{"compound": "titanium disulfide", "space_group": "P-3m1", "system": "+0.5% biaxial strain in the (0001) plane", "method": "DFT-LDA", "cell volume per atom [Å^3/atom]": 17.5, "lab value": "unstrained TiS2 (P-3m1): volume 19.14 Å³/atom (diffraction)"}
{"compound": "NiAuAg6In4", "space_group": "Cm", "method": "r2SCAN meta-GGA", "cell volume per atom [Å^3/atom]": 18.3}
{"compound": "ScAlSb2", "space_group": "P3m1", "system": "at 4 GPa", "method": "r2SCAN meta-GGA", "cell volume per atom [Å^3/atom]": 30.5}
{"compound": "Nb2RuCo", "space_group": "P4/mmm", "method": "MACE-MPA-0 (machine-learned potential)", "remark": "not the ground state", "cell volume per atom [Å^3/atom]": 15.4}
{"compound": "Ge2As2STe4", "space_group": "Cm", "method": "r2SCAN meta-GGA", "cell volume per atom [Å^3/atom]": 28.0}
{"compound": "Bi2FeAlO6", "space_group": "P4/mmm", "system": "at 12 GPa", "method": "DFT (PBE)", "cell volume per atom [Å^3/atom]": 10.5}
{"compound": "Hg4Cr2As3I3", "space_group": "Pm", "system": "+1.5% biaxial strain in the (100) plane", "method": "DFT (PBEsol)", "cell volume per atom [Å^3/atom]": 30.5}
{"compound": "LiAgGeS3", "space_group": "P21", "system": "+2% biaxial strain in the (001) plane", "method": "PET-OMat-S (machine-learned potential)", "cell volume per atom [Å^3/atom]": 22.3}
{"compound": "Cu2TiWO6", "space_group": "R-3", "method": "PET-MAD-S 1.6 (machine-learned potential)", "cell volume per atom [Å^3/atom]": 10.4}
{"compound": "Mg5CdO6", "space_group": "C2/m", "method": "MACE-MPA-0 (machine-learned potential)", "cell volume per atom [Å^3/atom]": 10.4}
{"compound": "L10 NiFe", "space_group": "P4/mmm", "system": "started as P4/mmm", "method": "PET-OMat-S (machine-learned potential)", "cell volume per atom [Å^3/atom]": 11.2, "lab value": "volume 11.49 Å³/atom (diffraction)"}
{"compound": "Ga5PAs2Sb2", "space_group": "R3m", "method": "DFT (PBEsol)", "cell volume per atom [Å^3/atom]": 24.4}
{"compound": "cadmoselite (cadmium selenide)", "system": "started as Cmc21", "method": "r2SCAN meta-GGA", "cell volume per atom [Å^3/atom]": 28.9, "lab value": "volume 28.05 Å³/atom (diffraction)"}
{"compound": "AlVAs2I2", "space_group": "Amm2", "system": "-1.5% uniaxial strain along [100]", "method": "PBE+D3(BJ)", "cell volume per atom [Å^3/atom]": 24.7}
{"compound": "LiTaTeO6", "space_group": "Imma", "method": "MACE-MPA-0 (machine-learned potential)", "cell volume per atom [Å^3/atom]": 15.4}
{"compound": "Sb", "space_group": "Pm-3m", "method": "r2SCAN meta-GGA", "cell volume per atom [Å^3/atom]": 29.4, "lab value": "volume 31.55 Å³/atom (diffraction)"}
{"compound": "hcp lithium", "space_group": "P63/mmc", "method": "RPBE", "cell volume per atom [Å^3/atom]": 20.9, "lab value": "volume 21.34 Å³/atom (78 K, diffraction)"}
{"compound": "Pb4SSeTe2", "space_group": "Pmmm", "method": "PET-OMat-S (machine-learned potential)", "cell volume per atom [Å^3/atom]": 32.2}
{"compound": "C15 MgZn2", "space_group": "Fd-3m", "method": "revPBE", "cell volume per atom [Å^3/atom]": 17.0, "lab value": "MgZn2 (P63/mmc): volume 16.23 Å³/atom (diffraction)"}
{"compound": "Ta3MoO6", "space_group": "R3", "method": "DFT (PBEsol)", "cell volume per atom [Å^3/atom]": 11.1}
{"compound": "YScIn2N4", "space_group": "Pmmm", "system": "+3% uniaxial strain along [001]", "method": "DFT (PBEsol)", "cell volume per atom [Å^3/atom]": 12.9}
{"compound": "Ga4PAsSb2", "space_group": "Cm", "system": "-2% biaxial strain in the (001) plane", "method": "DFT (PBE)", "cell volume per atom [Å^3/atom]": 25.2}
{"compound": "Hg5Se2Te3", "space_group": "I-4m2", "method": "PET-OMAD-S (machine-learned potential)", "cell volume per atom [Å^3/atom]": 32.3}
{"compound": "ZrTiSiGe", "space_group": "Pmm2", "system": "-3% uniaxial strain along [100]", "method": "PET-OMat-S (machine-learned potential)", "cell volume per atom [Å^3/atom]": 17.2}